Simulation summary

[GGA-PBEsol] NaCoOTe (R3m), (11-20) surface, 6.5 Å film (remark: doubtful: the cells may differ in a second way, such as a distortion that only some of them made, so their differences needn't come from the stated change): largest spin moment on one atom = 1.283 μB
[PET-OMAD-S (machine-learned potential)] 1T-PdSe2 (P-3m1): volume = 19.0 Å³/atom; vs expt.: PdSe2 (Pbca): volume 21.20 Å³/atom (diffraction)
[GGA-PBEsol] AlGa2As2Sb (#31): lattice constant a = 4.129 Å, lattice constant b = 12.39 Å, lattice constant c = 5.814 Å, density = 4.892 g/cm³, mean distance to the nearest neighbour = 2.489 Å, shortest distance between two atoms = 2.465 Å
[GGA-PBEsol] (110)-oriented rock salt potassium chloride surface, 6.6 Å thick layer: ionization energy = 5.66 eV; vs expt.: KCl (Fm-3m): ionisation energy 8.72 eV (photoelectric threshold)
[HSE06@PBE] (100)-oriented Al4GaP3As2 surface (#44), 4.0 Å thick layer: electron affinity = 3.44 eV
[GGA-PBEsol] rhombohedral bismuth ferrite, neutral Bi monovacancy (V(Bi)), 30-atom simulation cell: net spin moment of the cell = 0.999 μB, largest spin moment on one atom = 3.589 μB
[PBE+D3(BJ)] ZnMgCl4 (#12) (remark: doubtful): hole mass (harmonic mean over directions) = 1.335 m_e
[PBEsol+D3(BJ)] Se (P3121), I substituting for Se, 1 in 27 (remark: doubtful: it includes the strain energy of another functional's geometry): substitution energy = 0.44 eV
[GGA-PBE] Zr3Sr2BaO9 (#164): energy of formation = -3.28 eV/atom
[DFT-LDA] (100)-oriented MoGeSi surface (#31), 5.0 Å thick layer: mean distance to the nearest neighbour = 2.485 Å, distance between the film's outermost nuclei = 3.604 Å, shortest distance between two atoms = 2.444 Å
[GGA-PBE] Sr2CuO3 (Immm), (001) surface, 12.7 Å film (remark: doubtful): density of states within about 0.2 eV of the Fermi level = 0.120 states/eV per atom
[GGA-PBE] (11-20)-oriented SnSi3C4 surface (#156), 8.1 Å thick layer: ionization energy = 4.95 eV